Computed values

BaSc2O4 in C2/c
functional: r2SCAN
mean atomic volume: 14.0 Å³ per atom
experiment: volume 14.01 Å³/atom (diffraction)

Ra4TiSi3O12 in P1
functional: HSE06
theoretical electronic band gap: 5.47 eV

OsSBr7 in Cm
functional: r2SCAN+rVV10
mean atomic volume: 30.4 Å³ per atom

Mn5Rh7Sb2 in R-3m
functional: r2SCAN+rVV10
net spin moment: 1.71 μ_B/atom

BiTeI in Pnma
functional: r2SCAN+rVV10
enthalpy of formation: -0.38 eV atom⁻¹
experiment: BiTeI (P3m1): formation enthalpy -82.58 kJ/mol (298 K, EMF data of Aliev and Babanly 2008)

rock-salt AgF in Fm-3m
functional: PBE
mean atomic volume: 15.8 Å³ per atom
experiment: volume 14.89 Å³/atom (diffraction)

CaFe2Co3 in P6/mmm
functional: PBE
D_calc: 6.34 g/cm3
decomposition energy (negative if stable): 96 meV per atom
cohesion energy: 4.41 eV atom⁻¹
DOS at the Fermi level: 0.81 per eV per atom

RbAuSe3 in C2/c
functional: r2SCAN+rVV10
net spin moment: 0.00 μ_B/atom

Cs6V2Cl7F5 in P4/mmm
functional: r2SCAN+U
D_calc: 3.86 g/cm3
decomposition energy (negative if stable): 34 meV per atom

VRh2Pd2 in Cmcm
functional: r2SCAN
D_calc: 11.15 g/cm3
cohesion energy: 5.02 eV atom⁻¹
DOS at the Fermi level: 0.938 per eV per atom

KNaMn2O4 in C2/m
functional: r2SCAN+rVV10
mean atomic volume: 11.6 Å³ per atom

BaZn3V2O8(OH)2 in R-3m
functional: r2SCAN
B_0: 102 GPa

YBiBr6 in Fdd2
functional: PBE
D_calc: 3.94 g/cm3
decomposition energy (negative if stable): 2 meV per atom
cohesion energy: 3.22 eV atom⁻¹

Ca2CoAlO5 in C2
functional: r2SCAN
D_calc: 3.94 g/cm3
decomposition energy (negative if stable): 47 meV per atom
cohesion energy: 5.69 eV atom⁻¹

TlHg2SbTe4 in R-3m
functional: HSE06
theoretical electronic band gap: 0.65 eV

MnCrSe2Br in Pnma, element: Cr
functional: PBEsol+U+V (U and V by linear response)
highest PBEsol+U+V on-site magnetic moment: 4.51 μB